DFT results

We ran LDA (VWN) on a sheet of BiSbS3 (space group R3m) (2 layers) and found that its calculated band gap is 0.52 eV.
When an isolated sheet of Ti$_{2}$STe$_{2}$Se is calculated with DFT-PBE, the work function is 4.84 eV.
We ran MS2 on a neutral Ti-on-Hf antisite defect (TiHf) in TiHfN (space group Cmmm) (24-site supercell) and found that its density of states within about 0.4 eV of the Fermi level is 0.482 states/eV per atom.
We ran MACE-MPA-0 (machine-learned potential) on neutral O at an interstitial site (O$_\text{i}$) in ordered AlSb$_{0.75}$As$_{0.25}$ (space group P$\bar{4}$3m) (32-atom supercell, elemental reference states) and found that its formation energy is -2.30 eV.
When Cd$_{3}$Na$_{2}$S$_{4}$ (space group P$\bar{4}$3m) is calculated with DFT-PBEsol, the formation energy is -0.70 eV per atom.
We ran PBE0 on the neutral K vacancy (VK) in MgKAs (space group Pmmn) (24-atom supercell, -3% in-plane biaxial strain, (100)-oriented in the ordered crystal's frame) (remark: doubtful) and found that its net spin moment of the cell is 0.497 μB and its largest spin moment on one atom is 0.062 μB.
When ordered AlP$_{0.6}$As$_{0.4}$(11$\bar{2}$0) surface (space group R3m) (slab thickness = 3.9 Å) is calculated with DFT-PBEsol, the electron affinity is 3.83 eV.
When the (010) surface of Ni2SiGe (space group Pmc21) (5.6 Å film) is calculated with DFT-PBE, the work function is 4.11 eV.
We ran MACE-MPA-0 (machine-learned potential) on Al$_{2}$GaInSe$_{6}$ (space group P1) and found that its formation energy is -0.71 eV per atom.
When the neutral Cu vacancy (VCu) in Cu$_{2}$CaO$_{3}$ (space group Pmmn) (24-site supercell) is calculated with DFT-PBE (remark: doubtful: the average over energy may be far from the value at the Fermi level itself, and can even change the other way), the density of states within about 0.4 eV of the Fermi level is 0.304 states/eV per atom.
When Cs4LiFeBr8 (space group P4/mmm) is calculated with PBE0 (remark: doubtful), the calculated widest gap near the Fermi level is 1.148 eV.
When the (101) surface of Zr2Si (space group I4/mcm) (6.2 Å film) is calculated with DFT-PBEsol, the density of states within about 0.2 eV of the Fermi level is 1.057 states/eV per atom.
When the neutral Cr vacancy (VCr) (site 1 of 2) in Cr$_{3}$MoB$_{4}$ (space group Amm2) (24-site supercell) is calculated with DFT (LDA), the density of states within about 0.4 eV of the Fermi level is 0.574 states/eV per atom.
We ran DFT-PBE on fcc platinum and found that its volume is 15.6 Å³ per atom. As measured, Pt (Fm-3m) has a volume of 15.08 Å³/atom (diffraction).
When the (100) surface of GaAl2Sb2As (space group Imm2) (6.4 Å film) is calculated with r²SCAN+D3(BJ) (remark: doubtful: it includes the strain energy of another functional's geometry), the surface energy is 0.80 J/m².
We ran DFT-PBE on PtRh(101) surface (space group P4/mmm) (slab thickness = 15.8 Å) and found that its mean distance to the nearest neighbour is 2.736 Å, its distance between the film's outermost nuclei is 13.51 Å and its shortest distance between two atoms is 2.724 Å.